Computed values

Within TM, NbBaNO₂ [#99] is found to have an average volume per atom of 14 Å³ per atom.
Ti2AlN [R3m] was studied in DFT (PBEsol), where its average volume per atom equals 13 Å³ per atom.
Within BEEF-vdW, nickel indium sulfide [#12] is found to have an average volume per atom of 24 Å³ per atom.
Within DFT (PBEsol), Al₃W₈C [#89] is found to have an average volume per atom of 14 Å³ per atom.
Bi₂Ir₂SeS [#4] was studied in HSE06 hybrid DFT, where its average volume per atom equals 20 Å³ per atom.
When TiCu2Al (Fm-3m) is measured, the volume is 13.66 Å³/atom (diffraction). Within vdW-DF3-opt2, TiCu2Al [Fm-3m] is found to have an average volume per atom of 13 Å³ per atom.
In the lab, ZnGeN2 (Pna21) shows a volume of 11.40 Å³/atom (diffraction). orthorhombic ZnGeN2 [Pna21] was studied in PET-MAD-S 1.6 (machine-learned potential), where its average volume per atom equals 11 Å³ per atom.
Within r2SCAN+D3(BJ)-ATM, TaHf₃N₄ [#25] (uniaxial [100] strain of +1.5%) is found to have an average volume per atom of 11 Å³ per atom.
As measured, Sn (I41/amd) has a volume of 27.06 Å³/atom (298 K, diffraction). beta-tin was studied in GFN1-xTB (tight binding), where its average volume per atom equals 22 Å³ per atom.
Zn₅Au [#189] was studied in r2SCAN meta-GGA, where its average volume per atom equals 15 Å³ per atom.
In the lab, AgC2N3 (Pnma) shows a volume of 14.53 Å³/atom (diffraction). Within rVV10, silver dicyanamide [#63] (remark: doubtful: it relaxed to a cell whose proportions differ from the given one's by over 8%) is found to have an average volume per atom of 14 Å³ per atom.
Within r2SCAN meta-GGA, InAl3N3P [Pm] (-2.25% biaxial strain in the (001) plane) is found to have an average volume per atom of 13 Å³ per atom.
Within DFT (PBEsol), Al₄GaN₅ [#82] is found to have an average volume per atom of 11 Å³ per atom.
RuTaLiGe [#216] was studied in DFT-LDA, where its average volume per atom equals 14 Å³ per atom.
Ga2STe2 [I41md] was studied in AM05, where its average volume per atom equals 34 Å³ per atom.
CuRh₂Ir₂ [#8] (under an applied pressure of 5 GPa) was studied in DFT-LDA, where its average volume per atom equals 13 Å³ per atom.
Within DFT-LDA, GaMg₂Zr [#139] is found to have an average volume per atom of 20 Å³ per atom.
Within HSE06 hybrid DFT, GaY₄Si₃ [#8] is found to have an average volume per atom of 22 Å³ per atom.
TiZr₂HfO₈ [#111] (biaxially strained by +0.5% in the (100) plane) was studied in DFT (PBEsol), where its average volume per atom equals 11 Å³ per atom.
Within MACE-MPA-0 (machine-learned potential), ZnPt₃CaSr [#160] (uniaxial [11̄00] strain of -1.5%) is found to have an average volume per atom of 20 Å³ per atom.
Within DFT (PBEsol), GaIn₂NaF₆ [#225] is found to have an average volume per atom of 15 Å³ per atom.
B₄P₂AsSb [#25] (under an applied pressure of 5 GPa) was studied in r2SCAN meta-GGA, where its average volume per atom equals 13 Å³ per atom.
AgRuNb₂ [#123] was studied in MS-PBEl, where its average volume per atom equals 16 Å³ per atom.
Within DFT-LDA, Ga5P3Sb2 [R3m] is found to have an average volume per atom of 23 Å³ per atom.
Within PET-MAD-S 1.6 (machine-learned potential), Hg5Se2Te3 [R3m] is found to have an average volume per atom of 33 Å³ per atom.
Experimentally, HgSe (F-43m) has a volume of 28.07 Å³/atom (diffraction). zinc-blende mercury selenide [#216] was studied in MS1, where its average volume per atom equals 29 Å³ per atom.
Within DFT (PBEsol), Ti₂Y₂GeSi [#99] is found to have an average volume per atom of 20 Å³ per atom.
Zr₄GeC₂S [#187] was studied in DFT-LDA, where its average volume per atom equals 15 Å³ per atom.
Within r2SCAN+rVV10+SOC, InF [P4/nmm] is found to have an average volume per atom of 19 Å³ per atom.
AgIrTi₄ [#123] (under an applied pressure of 4 GPa) was studied in DFT (PBEsol), where its average volume per atom equals 15 Å³ per atom.
Within DFT (PBEsol), SnAl₂Sr₃Ge [#44] is found to have an average volume per atom of 29 Å³ per atom.
Bi₂Sr₃Se₆ [#166] was studied in MACE-MPA-0+D3(BJ) (machine-learned potential), where its average volume per atom equals 29 Å³ per atom.